According to Boltzmann equation in the hybrid HSE06, rhombohedral MgTi(BO3)2 (R-3, rhombohedral) (temperature: 300, grain: 20) has a direction-averaged lattice thermal conductivity κ_lat at 300 K from the HSE06 phonon BTE of 11.57 W m-1 K-1, a lattice thermal conductivity along the least conductive direction at 300 K (BTE, HSE06) of 8.52 W m-1 K-1, a max-to-min anisotropy ratio of the phonon thermal conductivity at 300 K from HSE06 BTE calculations of 1.54, an average phonon linewidth-to-frequency ratio at 300 K from the Boltzmann transport equation with HSE06 of 1.10 %, a HSE06 BTE fraction of phonon thermal conductivity arising from intermode tunneling at 300 K of 3.31 % and a κ_l,avg (HSE06, T = 300 K, grain size 20 nm) of 5.8 W m-1 K-1.
According to DFT (r2SCAN), tetragonal LaRu2Ga2B (P4/mmm, tetragonal) has a magnetic moment per atom of 0.00 Bohr magnetons per atom.
According to DFT (r2SCAN), tetragonal CsAu3In4 (P4/mmm, tetragonal) has a crystallographic density D_x of 9.24 g/cc, a cohesion energy of 2.86 eV atom⁻¹ and a DOS at the Fermi level of 0.42 per eV per atom.
At the DFT (r2SCAN) level, Cs4RbSiBiAs2 (P21/m) shows a crystallographic density D_x of 4.34 g/cc, an energy above the convex hull of competing phases of 22 meV per atom and a cohesion energy of 2.33 eV atom⁻¹.
According to r2SCAN+U, orthorhombic Ni4Nb2O9 (Pbcn, orthorhombic) has a shear modulus μ of 77 GPa and a Young's modulus (Y) of 201 GPa.
According to r2SCAN+U, orthorhombic Cs2MnO3 (Cmce, orthorhombic) (remark: the magnetic order is undecided) has a max. atomic moment of 2.50 μB, a μ_0M_s of 0.27 T and an energy change from FM to the most stable non-FM ordering of 0.0 meV per magnetic atom.
At the r2SCAN+rVV10, from the Fermi surface level, monoclinic Ca2ZrNbO6 (P2_1/c, monoclinic) shows an average unscreened plasma frequency of 0.57 eV.
At the r2SCAN+rVV10 level, monoclinic PtSi2As2 (P2_1/c, monoclinic) shows a magnetic moment per atom of 0.00 Bohr magnetons per atom.
Experiment gives ThS2 (Pnma) a volume of 22.29 Å³/atom (diffraction). According to r2SCAN+D4, hexagonal ThS2 (P6_3/mmc, hexagonal) has an average volume per atom of 28.6 Å³/atom.
According to DFT (r2SCAN), tetragonal CaGd2ThAs4 (I4/mmm, tetragonal) has a max. atomic moment of 7.04 μB, a μ_0M_s of 0.00 T, a magnitude of the spin polarization at the Fermi level of 0.00 % and an energy change from FM to the most stable non-FM ordering of -8 meV per magnetic atom.
According to DFT (r2SCAN), cubic V3Zn2N (P4_132, cubic) has an average volume per atom of 11.6 Å³/atom.
At the DFT (r2SCAN) level, rocksalt HfN shows a ρ(300 K) for 8 nm × 8 nm wire from r2SCAN of 21.9 micro-ohm cm.
According to r2SCAN+U, Na4Fe3Ge3O12(O3) (P-4) has an average volume per atom of 15.7 Å³/atom.
At the DFT (r2SCAN) level, TlSr2Sm2Ni2O9 (Fmm2) shows a ΔE_f of -2.41 eV atom⁻¹.
According to DFT (r2SCAN), rhombohedral ErBO3(01-12) (R-3c, rhombohedral) has a surface energy σ of 1.12 J m⁻².
According to DFT (r2SCAN), Ag4Au3Cd4 (Immm) has a ΔE_f of -0.13 eV atom⁻¹.